Simulation summary

compound	symmetry	system	functional	remark	result	experiment
La₂PtPd	-	film, in (112̄0) orientation,, ~8 Å thick ({110} of the parent cubic lattice)	PBEsol	-	cell length a 7.266 angstrom; cell parameter along the b axis 7.266 angstrom; mean NN distance 2.843 angstrom; vertical distance between the top and bottom atoms 6.371 angstrom	-
PdF₃	P321, trigonal	substitutional Au impurity at the Pd site (site 1 of 2), 1/9 substitution	r²SCAN	-	cell length a 5.478 angstrom; c 7.103 angstrom; mean distance between the dopant and its 6 nearest neighbours 2.143 angstrom; ΔV/V (per-atom volumes) 0.373 %	-
Ti₂AlC MAX phase	-	substitutional Si impurity at the C site, 1/8 substitution	r²SCAN	-	cell length a 3.102 angstrom; c 13.76 angstrom; mean distance between the dopant and its 6 nearest neighbours 2.311 angstrom; ΔV/V (per-atom volumes) 3.400 %	-
Ca4In2O	I41/amd	Pb substituting for Ca (13-fold site), 1 in 16	r²SCAN	-	cell length a 4.888 angstrom; c 28.27 angstrom; mean nearest-neighbor distance dNN of the dopant site 3.060 angstrom; ΔV/V (per-atom volumes) 1.068 %	-
BaTa2O6	P-31m	-	HSE06	-	cell length a 5.347 angstrom; c 5.692 angstrom	-
Hf2Ti2GeSi7	C2	As substituting for Ge, 1 in 4	r²SCAN	-	cell length a 8.719 angstrom; cell parameter along the b axis 8.499 angstrom; c 4.942 angstrom; mean distance between the dopant and its 14 nearest neighbours 2.924 angstrom; ΔV/V (per-atom volumes) -0.040 %	-
CoGa₂	Fddd, orthorhombic	-	r²SCAN	-	cell length a 4.721 angstrom; cell parameter along the b axis 8.799 angstrom; c 16.21 angstrom; calculated density 7.826 g/cc; mean NN distance 2.415 angstrom; minimum nearest-neighbour distance 2.408 angstrom	-
MgPd₇As₂Te₂	I4/mmm, tetragonal	substitutional Ge impurity at the As site, 1/4 substitution	r²SCAN	-	cell length a 3.945 angstrom; c 29.35 angstrom; mean distance between the dopant and its 5 nearest neighbours 2.450 angstrom; ΔV/V (per-atom volumes) 0.075 %	-
SrPd₂Ga₅	Immm, orthorhombic	substitutional Na impurity at the Sr site, 1/4 substitution	r²SCAN	-	cell length a 4.071 angstrom; cell parameter along the b axis 7.252 angstrom; c 10.09 angstrom; mean distance between the dopant and its 12 nearest neighbours 3.316 angstrom; ΔV/V (per-atom volumes) -0.830 %	-
Au₂Sn₂Sb	Cmc2₁, orthorhombic	substitutional Si impurity at the Sn site (next to 3 Au and 1 Sb), 1/12 substitution	r²SCAN	-	cell length a 4.322 angstrom; cell parameter along the b axis 12.84 angstrom; c 9.481 angstrom; mean distance between the dopant and its 4 nearest neighbours 2.515 angstrom; ΔV/V (per-atom volumes) -1.497 %	-
Ru5Co7	P3m1	Ni substituting for Ru (site 4 of 5), 20% Ni	PBEsol	-	cell length a 2.577 angstrom; c 24.01 angstrom; mean distance between the dopant and its 12 nearest neighbours 2.539 angstrom; ΔV/V (per-atom volumes) -2.135 %	-
Ti₂PdAl₈	P4/mmm, tetragonal	substitutional Hf impurity at the Ti site, 1/8 substitution	r²SCAN	-	cell length a 4.084 angstrom; c 10.62 angstrom; mean distance between the dopant and its 12 nearest neighbours 2.865 angstrom; ΔV/V (per-atom volumes) 0.734 %	-
ZrNb₃V₈	P3m1, trigonal	substitutional Hf impurity at the vanadium site (site 2 of 4), 1/24 substitution	r²SCAN	-	cell length a 5.112 angstrom; c 8.271 angstrom; mean distance between the dopant and its 6 nearest neighbours 2.684 angstrom; ΔV/V (per-atom volumes) 1.360 %	-
Sr2Ni3	-	(100) film, about 8 Å thick	PBEsol	-	cell length a 5.050 angstrom; cell parameter along the b axis 9.175 angstrom; mean NN distance 2.570 angstrom; vertical distance between the top and bottom atoms 7.102 angstrom	-
chalcopyrite ZnGeAs₂	I4̄2d, tetragonal	substitutional Fe impurity at the Zn site, 1/8 substitution	r²SCAN	-	cell length a 5.687 angstrom; c 11.14 angstrom; mean distance between the dopant and its 4 nearest neighbours 2.422 angstrom; ΔV/V (per-atom volumes) -0.044 %	-
MoSSe	P3m1, trigonal	substitutional Cr impurity at the Mo site (next to 3 S and 3 Se), 1/12 substitution	r2SCAN+D3(BJ)	-	cell length a 3.228 angstrom; c 18.92 angstrom; mean distance between the dopant and its 6 nearest neighbours 2.387 angstrom; ΔV/V (per-atom volumes) -0.700 %	-
CoCu	P3m1, trigonal	substitutional Ni impurity at the Cu site (site 4 of 4), doped with 25% nickel	r²SCAN	-	cell length a 2.487 angstrom; c 16.38 angstrom; mean distance between the dopant and its 12 nearest neighbours 2.490 angstrom; ΔV/V (per-atom volumes) -1.315 %	-
Zr₂Ti₃RuN₆	C2/m, monoclinic	-	r²SCAN	-	cell length a 5.346 angstrom; cell parameter along the b axis 9.243 angstrom; c 5.382 angstrom; conventional-cell β 109.1 °	-
Mn₃Co₇Pt₂	Pm, monoclinic	substitutional Ni impurity at the Co site (site 2 of 4), 1/14 substitution	PBEsol	doubtful	cell length a 5.075 angstrom; cell parameter along the b axis 3.533 angstrom; c 8.011 angstrom; mean distance between the dopant and its 12 nearest neighbours 2.524 angstrom; ΔV/V (per-atom volumes) 0.358 %	-
rocksalt PbTe	-	substitutional Mn impurity at the Pb site, 1/16 substitution	r²SCAN	-	cell length a 6.498 angstrom; mean distance between the dopant and its 6 nearest neighbours 3.059 angstrom; ΔV/V (per-atom volumes) -1.732 %	-
LaAuSb	P63/mmc	-	r²SCAN	-	cell length a 4.687 angstrom; c 17.12 angstrom	a = 4.638, c = 16.831 Å (YPtAs-type hexagonal, 298 K, synchrotron powder XRD)
Sr₃PtIn₃Sn₂	P31m, trigonal	-	r²SCAN	-	cell length a 7.816 angstrom; c 4.725 angstrom	-
Ti₆N₅	C2/m, monoclinic	-	r²SCAN	-	cell length a 5.184 angstrom; cell parameter along the b axis 8.961 angstrom; c 5.183 angstrom; calculated density 5.229 g/cc; mean NN distance 2.045 angstrom; conventional-cell β 109.6 °	-
Hf₂ZrNbN₄	P6̄m2, hexagonal	substitutional W impurity at the Zr site, 1/4 substitution	r²SCAN	-	cell length a 3.076 angstrom; c 11.05 angstrom; mean distance between the dopant and its 6 nearest neighbours 2.205 angstrom; ΔV/V (per-atom volumes) -1.258 %	-